{"formula": "K2NiF4-type Ca₂SiO₄", "sg": "I4/mmm", "case": "+3% shear strain between [001] and [100]", "xc": "PBEsol", "remark": "without LO-TO splitting", "highest optical phonon frequency at Γ [1/cm]": 737}
{"formula": "Ag₄Au₂TaNbS₈", "sg": "P-4m2", "case": "-2% biaxial strain in the (001) plane", "xc": "HSE06", "volume [A^3/atom]": 27.1}
{"formula": "CuZnIn", "sg": "F-43m", "case": "on the lattice of PtZnIn", "xc": "HSE06", "frequency of the lowest Γ-point optical mode (negative values denote imaginary frequencies) [1/cm]": 101.7}
{"formula": "FeSi2", "sg": "P42/mnm", "xc": "PBE0", "volume [A^3/atom]": 14.2, "experimental value": "FeSi2 (P4/mmm): volume 12.47 Å³/atom (diffraction)"}
{"formula": "Nb₂VRh", "sg": "P4/mmm", "case": "+1.5% biaxial strain in the (001) plane", "xc": "WC", "density of states N(E) averaged over approximately EF ± 0.2 eV [states/eV per atom]": 0.904, "Fermi velocity averaged over the Fermi surface [10⁵ m/s]": 2.950, "E_strain [meV per atom]": 6.165, "average in-plane stress (tensile positive) [GPa]": 4.366}
{"formula": "scheelite LuVO₄", "xc": "HSE06", "unit-cell edge length a [Å]": 4.970, "lattice constant c [Å]": 11.05, "volumetric mass density [g/cm³]": 7.054, "⟨dNN⟩ [Å]": 1.810, "average bond length from Lu to its 8 closest atoms [Å]": 2.333, "experimental value": "LuVO4 (zircon-type, I41/amd): density 6.266 g/cm³ (single crystal, 296 K, X-ray density, single-crystal X-ray diffraction)"}
{"formula": "Pd₃Zn", "sg": "Pm-3m", "case": "-0.75% biaxial strain in the (001) plane", "xc": "WC", "density of states N(E) averaged over approximately EF ± 0.2 eV [states/eV per atom]": 1.016, "Fermi velocity averaged over the Fermi surface [10⁵ m/s]": 3.591, "E_strain [meV per atom]": 0.468, "average in-plane stress (tensile positive) [GPa]": -0.810}
{"formula": "TaZn", "sg": "P4/mmm", "xc": "r2SCAN", "density of states N(E) averaged over approximately EF ± 0.2 eV [states/eV per atom]": 0.376, "Fermi velocity averaged over the Fermi surface [10⁵ m/s]": 7.091, "polarization-averaged intraband plasma energy [eV]": 5.938, "unscreened plasma energy in the basal plane [eV]": 6.770, "ρ × λ (directional average) [10⁻¹⁶ Ω m²]": 10.71, "resistivity–mean free path product in the basal plane [10⁻¹⁶ Ω m²]": 8.419}
{"formula": "LaSc₂Al₃N₆", "sg": "P3m1", "xc": "PBEsol", "ΔHf [eV/atom]": -1.40}
{"formula": "GaAl6P4As3", "sg": "R3m", "case": "-2% biaxial strain in the (11-20) plane", "xc": "PET-OMat-S (machine-learned potential)", "volume [A^3/atom]": 21.4}
{"formula": "K₃LuTa₂O₈", "sg": "P-3m1", "case": "on the lattice of K3LuV2O8", "xc": "HSE06", "theoretical band gap [eV]": 6.04}
{"formula": "Cd₂YPO₆", "sg": "R-3", "xc": "MACE-MPA-0 (machine-learned potential)", "volume [A^3/atom]": 11.7}
{"formula": "CsK₃Au₂Bi₂", "sg": "Pm", "xc": "HSE06", "theoretical band gap [eV]": 1.21}
{"formula": "Hf2V3Rh", "sg": "R-3m", "xc": "r2SCAN", "phonon-limited basal-plane resistivity at 300 K [micro-ohm cm]": 27.35, "c-axis resistivity due to electron-phonon scattering at 300 K [micro-ohm cm]": 19.94, "electron-phonon coupling constant λ": 0.190, "electron MFP at 300 K [nm]": 10.20}
{"formula": "La₂Rh₄NiPtB₂", "sg": "I4/mmm", "xc": "optB88-vdW", "theoretical band gap [eV]": 0.00}
{"formula": "PdRhIn₂", "sg": "Fm-3m", "case": "on the lattice of PdNiIn2", "xc": "SCAN", "density of states N(E) averaged over approximately EF ± 0.2 eV [states/eV per atom]": 0.486, "Fermi velocity averaged over the Fermi surface [10⁵ m/s]": 7.127}
{"formula": "Ag2CdPbS2Se2", "sg": "Fmm2", "xc": "PBEsol", "frequency of the lowest Γ-point optical mode (negative values denote imaginary frequencies) [1/cm]": 30.86}
{"formula": "SmNi₂P₂", "sg": "Fmmm", "case": "+2% biaxial strain in the (001) plane", "xc": "PBEsol", "density of states N(E) averaged over approximately EF ± 0.4 eV [states/eV per atom]": 1.758, "maximum spin magnetic moment on a single atom [μ_B]": 5.442, "E_strain [meV per atom]": 8.220, "average in-plane stress (tensile positive) [GPa]": 4.489}
{"formula": "WC-type MoP", "case": "+1.5% biaxial strain in the (11-20) plane", "xc": "HSE03", "density of states N(E) averaged over approximately EF ± 0.2 eV [states/eV per atom]": 0.316, "Fermi velocity averaged over the Fermi surface [10⁵ m/s]": 7.338, "E_strain [meV per atom]": 10.33, "average in-plane stress (tensile positive) [GPa]": 7.704}
{"formula": "Cu2SiS3", "sg": "Imm2", "case": "-0.75% biaxial strain in the (010) plane", "xc": "r2SCAN", "volume [A^3/atom]": 17.3}
{"formula": "YTaAs", "sg": "I4/mmm", "case": "+2.25% biaxial strain in the (001) plane, other dimensions held", "xc": "PBEsol", "density of states N(E) averaged over approximately EF ± 0.2 eV [states/eV per atom]": 0.639, "E_strain [meV per atom]": 18.79, "average in-plane stress (tensile positive) [GPa]": 6.360}
{"formula": "GeS₂", "sg": "Fdd2", "case": "-1.6% uniaxial strain along [010]", "xc": "HSE06", "theoretical lowest direct bandgap [eV]": 3.554, "E_strain [meV per atom]": 1.269, "uniaxial stress (tension positive) [GPa]": -0.871}
{"formula": "K₂InH₅", "sg": "P4/mmm", "xc": "HSE06", "remark": "doubtful: it includes the strain energy of another functional's geometry", "ΔHf [eV/atom]": -0.06}
{"formula": "Rb2KTlI4", "sg": "P2/m", "case": "-1.2% uniaxial strain along [100]", "xc": "LAK", "theoretical band gap [eV]": 3.87}
{"formula": "Eu2Fe4AsP3", "sg": "Amm2", "xc": "HSEsol", "total magnetic moment per atom [μB per atom]": 1.38}
{"formula": "Be₂Hg₂ZnS₅", "sg": "I-4m2", "xc": "r2SCAN", "volume [A^3/atom]": 19.6}
{"formula": "Cd5MgS6", "sg": "C2/m", "xc": "r2SCAN", "average distance from the Cd site to its 6 nearest neighbors [Å]": 2.721}
{"formula": "InGa₂P₂Sb", "sg": "Imm2", "xc": "MS2", "ΔHf [eV/atom]": -0.19}
{"formula": "Cs₂NbOCl₅", "sg": "I4mm", "xc": "r2SCAN", "ΔHf [eV/atom]": -2.15}
{"formula": "Mg₃GaN", "sg": "Pm-3m", "xc": "LDA", "density of states N(E) averaged over approximately EF ± 0.2 eV [states/eV per atom]": 0.311}
{"formula": "RbH₂I", "sg": "Pmmn", "xc": "PBEsol", "remark": "without LO-TO splitting", "highest optical phonon frequency at Γ [1/cm]": 4169}
{"formula": "Pb₃MgGeTe₅", "sg": "R3m", "xc": "rev-vdW-DF2", "theoretical band gap [eV]": 0.64}